Q: What does MACE-MPA-0+D3(BJ) (machine-learned potential) give for Zn₃MgO₄ (Pm-3m)?
A: The ΔH_mix relative to ZnO (Fm-3m) and MgO (Fm-3m) is -3.842 meV/atom.

Q: What does DFT (PBEsol) give for Ti substituting for Hf (next to 2 C and 4 N) in Hf4CN3 (Cmmm) (1 in 16)?
A: The density of states within about 0.4 eV of the Fermi energy is 0.263 states/eV per atom.

Experiment gives Pt2V (Immm) a = 2.724 Å (X-ray powder diffraction, on the paper's own axes).
Task: estimate the DFT (PBE) result for MoPt2-type Pt₂V (Immm).
Answer: lattice constant a 2.743 angstrom, unit-cell parameter b 3.819 angstrom, lattice constant c 8.417 angstrom, crystallographic density D_x 16.62 g/cm3, mean NN distance 2.704 angstrom and minimum interatomic distance 2.700 angstrom

Q: What does DFT (PBEsol) give for the (0 0 1) facet of dititanium carbide (Ti₂C) (Fd-3m) (4.3 Å film)?
A: The ionisation energy is 3.86 eV.

Task: estimate the DFT (PBEsol) result for a Ti substitutional on Nb (site 1 of 2) in VNb₂Ta₃C₃ (P3m1) (1 in 8).
Answer: ΔE_sub -0.21 eV

Task: estimate the revPBE result for the (001) surface of Ti2NbN3 (I4/mmm) (6.5 Å film).
Answer: density of states within about 0.2 eV of the Fermi energy 0.347 states/eV per atom

Task: estimate the DFT (LDA) result for a neutral Al vacancy (site 1 of 4) in TiTaAl4 (Amm2) (36-atom cell, from the pure elements).
Answer: formation enthalpy 1.67 eV

Q: What does DFT (PBEsol) give for a neutral N vacancy (next to 1 P) in TiPN3 (Amm2) (30-atom cell)?
A: The maximum atomic displacement in the host lattice is 0.341 angstrom.